V₂O₅ (P1̄) (+1% uniaxial strain along [100]) was studied in HSE06+D3(BJ), where its calculated smallest direct gap equals 3.628 eV, its energy relative to the unstrained cell equals 0.122 meV/atom and its uniaxial stress, positive in tension equals 0.360 GPa. Measurements on unstrained V2O5 (Pmmn) find a smallest direct gap of 2.3 eV (powder, diffuse reflectance).
Within DFT-r2SCAN, BAl₄As₄Sb (I4̄m2) (+3% shear strain between [100] and [001]) is found to have a calculated smallest direct gap of 0.625 eV.